Q: What does r²SCAN give for CeCu2Ge2 (#139)?
A: The calculated energy gap is 0.00 eV.
Experimentally, CeCu2Ge2 (I4/mmm) has a band gap of 0 eV (a metal, no gap).

Q: What does PBE give for the point defect V_Ge^{0} (8-fold site) in MoGeSi (#31) (24-atom cell)?
A: The N(E) within ~0.4 eV of EF is 0.385 states/eV per atom.

Task: estimate the PBEsol result for CsKGe2I6 (#160) (remark: doubtful: the cell and its end members may not have kept one structure).
Answer: mixing energy relative to CsGeI3 and KGeI3 in the R3m structure 0.599 meV/atom

Q: What does PBEsol give for a neutral Li-on-Al antisite in Li3GaAl2O6 (C2/m) (36-atom cell)?
A: The average outward breathing displacement of the defect's nearest neighbours is 0.114 Å and the maximum atomic displacement in the host lattice is 0.145 Å.

Task: estimate the PBE result for Ga substituting for Si in Cu2HgSiSe4 (I-4) (1 in 4).
Answer: unit cell dimension a 5.723 Å, unit-cell edge length c 11.56 Å, average of the 4 shortest interatomic distances from the doping site 2.467 Å and relative change in mean atomic volume 0.564 %

Task: estimate the PBEsol result for In4GaAs2Sb3 (#160) (remark: without LO-TO splitting).
Answer: ω_max(Γ) 208 1/cm

Task: estimate the PBEsol result for the (001) surface of rock-salt cadmium monoxide (7.1 Å film) (remark: doubtful).
Answer: work function φ 4.95 eV

Q: What does LDA give for the point defect Cu_i^{0} in tin ditelluride (SnTe2) (#141) (24-atom cell, Sn-rich) (remark: doubtful: it includes the strain energy of another functional's geometry)?
A: The formation energy is -0.29 eV.

Q: What does r²SCAN give for a thin (10-10)-oriented layer of manganese bismuthide (MnBi) (about 11 Å thick, with As for the outermost Bi)?
A: The magnetization M is 1.91 μB/atom.

Task: estimate the PBEsol result for the (11-20) surface of RbKCl2 (#166) (4.5 Å film).
Answer: mean nearest-neighbour distance 2.986 Å, z_max − z_min of the slab's atomic positions 2.192 Å and minimum nearest-neighbour distance 2.950 Å

Q: What does HSE06@PBE give for the (100) surface of Bi2OSe2 (#129) (4.0 Å film)?
A: The IP is 6.04 eV.

Q: What does PBEsol give for the (10-10) surface of Hf2TiC3 (#164) (5.5 Å film)?
A: The N(E) within ~0.2 eV of EF is 0.533 states/eV per atom.

Q: What does r²SCAN give for the (100) surface of CoNiGeSi (#4) (9.2 Å film)?
A: The work function φ is 4.78 eV.

Task: estimate the PET-OMat-S (machine-learned potential) result for the point defect Ga_Cd in Mg2SnCdSe4 (#123) (1 in 4).
Answer: substitutional energy 0.32 eV

Q: What does PBEsol give for CsAgCl2 (#129)?
A: The V/N is 30.0 A^3/atom.
As measured, CsAgCl2 (Cmcm) has a volume of 29.84 Å³/atom (diffraction).

Q: What does PBE give for 3C-metallic silver?
A: The unit cell dimension a is 4.147 Å, the D_calc is 10.05 g/cm^3, the mean nearest-neighbour distance is 2.932 Å and the average bond length from Ag to its 12 closest atoms is 2.932 Å.
As measured, it has a = 4.09 Å (fcc, in calcined multiphase oxide composite powder, XRD Rietveld refinement) and a density of 10.49 g/cm³ (cubic).